DFT-r2SCAN predicts that Pb₃ZnSeTe₃ (Pm) has an avg. NN distance at the Pb site (4 neighbors) of 3.146 Å. DFT-PBEsol predicts that Rb₃CuI₂ (Immm) (under biaxial strain of +1% in the (001) plane) has a wavenumber of the lowest-lying optical phonon at the Brillouin zone centre (negative if imaginary) of 34.12 cm⁻¹. DFT-r2SCAN predicts that LiLa₂CuO₂S₂ (P4̄m2) (under biaxial strain of -0.8% in the (100) plane) has a static relative permittivity of 17.9. LDA+SOC gives CsHSe (Pm) (remark: doubtful: it includes the strain energy of another functional's geometry) a formation energy per atom of -0.77 eV per atom. Measurements on CsHSe (Pm-3m) find a formation enthalpy of -36.7 kcal/mol (298 K). r2SCAN+D3(BJ) predicts that TaS₂ (R3̄m) (-2.4% [11̄00] uniaxial strain, lateral dimensions fixed) (remark: without LO-TO splitting) has a highest optical phonon frequency at Γ of 388 cm⁻¹. In the lab, unstrained TaS2 (2H, P63/mmc) shows a highest zone-centre phonon of 400 cm⁻¹ (Raman spectroscopy). DFT-PBEsol predicts that B19 MoIr has a first-shell Ir bond distance (max.) of 2.781 Å. DFT-PBEsol predicts that Ca₃InO (Pm3̄m) (remark: doubtful: two programs disagree under PBEsol) has a bulk resistivity at room temperature of 58.4 uOhm cm. DFT-r2SCAN predicts that Pd₂Ni₂GeSi (P4mm) has a phonon resistivity ρ_ph perpendicular to c at T = 300 K of 10.70 uOhm cm, a ρ_ph(300 K) along c of 11.10 uOhm cm, an electron-phonon coupling constant λ of 0.123 and an electron mean free path (EMFP) at 300 K of 26.53 nm. rMS-RPBEl predicts that MoAu₃ (P6₃/mmc) has a formation energy per atom of 0.33 eV per atom. DFT-r2SCAN gives Ta₄NiIr₇ (C2/m) a formation energy per atom of -0.65 eV per atom. DFT-HSE06 predicts that BeHgS₂ (P4̄m2) (-0.75% [001] uniaxial strain) has a theoretical energy band gap of 2.01 eV. HISS+SOC gives Ta₄GeSiN₂ (P6̄m2) a density of states within about 0.2 eV of the Fermi energy of 0.342 states/eV per atom. DFT-r2SCAN gives ZnHgTe₂ (P3m1) (under biaxial strain of +1.5% in the (112̄0) plane) a strain-induced change in total energy of 3.439 meV/atom and a direction-averaged in-plane stress σ_ip (positive for tension) of 1.147 GPa. DFT-r2SCAN gives InB₄P₃As₂ (I4̄m2) a density of 4.264 g/cm3, an average nearest-neighbor distance of 2.096 Å, an a-axis length of 3.197 Å, a c lattice constant of 30.54 Å and an avg. NN distance at the B site (4 neighbors) of 1.977 Å. PET-OMAD-S+D3(BJ) (machine-learned potential) predicts that In₃GaAl₂As₆ (P4̄m2) (remark: without LO-TO splitting) has a highest optical phonon frequency at Γ of 367 cm⁻¹. DFT (LDA) predicts that NaCuC₂ (P4/mmm) has a hole conductivity effective mass (directional harmonic mean) of 1.631 m_0. vdW-DF-cx predicts that Rb₂AsAgCl₆ (Fm3̄m) has a theoretical energy band gap of 1.07 eV. GAM predicts that ZrRu₂Ge (P4/mmm) has a volume per atom of 15.3 Å^3/atom. DFT (LDA) predicts that CoPtNi₂ (P4/mmm) has a magnetic moment per atom of 0.82 μB/atom. DFT-HSE06 gives Rb₂LaBiTeS₃ (Pm) (remark: doubtful) a hole conductivity effective mass (directional harmonic mean) of 1.087 m_0. DFT-r2SCAN predicts that AgIn₃P₂Se₂ (P4̄m2) has an electron effective mass m* of 0.06 m_0. rVV10 gives HfZrSe₃Te (P3m1) (under biaxial strain of -1% in the (0001) plane) (remark: without LO-TO splitting) a highest optical phonon frequency at Γ of 244 cm⁻¹. DFT-r2SCAN gives CuAl (Pm3̄m) an a-axis length of 2.957 Å, a density of 5.815 g/cm3, an average nearest-neighbor distance of 2.561 Å, a shortest Cu–X distance (X in the first shell) of 2.561 Å and a first-shell Cu bond distance (max.) of 2.561 Å. As measured, CuAl (η, C2/m) has a density of 5.31 g/cm³. MS0 predicts that YScIn₂N₄ (I4̄m2) has a volume per atom of 12.9 Å^3/atom. DFT (LDA) predicts that Si₂STe₃ (Cm) has a volume per atom of 30.0 Å^3/atom. TASK gives Al₄Te₃S (Cm) a hole conductivity effective mass (directional harmonic mean) of 0.539 m_0. DFT-PBEsol predicts that Hf2SnSb3 (P-4m2) (+2.25% biaxial strain in the (100) plane, other dimensions held) has a wavenumber of the lowest-lying optical phonon at the Brillouin zone centre (negative if imaginary) of 57.08 cm⁻¹. r2SCAN+SOC predicts that Ir₄P₄TeSe₃ (R3) (remark: doubtful: it includes the strain energy of another functional's geometry) has a formation energy per atom of -0.66 eV per atom. PBEsol+D3 predicts that LiGaSSe (I2₁2₁2₁) (under biaxial strain of -3% in the (010) plane) (remark: without LO-TO splitting) has a highest optical phonon frequency at Γ of 445 cm⁻¹. N12 predicts that CsLiCdO₂ (C2/m) has a theoretical E_g^dir of 1.750 eV. DFT-r2SCAN predicts that Sr2ScO3Cl (P4/nmm) has a formation energy per atom of -3.33 eV per atom. PBE0 predicts that NaIrTe2 (P63/mmc) (+1.5% biaxial strain in the (0001) plane, other dimensions held) has a theoretical energy band gap of 1.63 eV.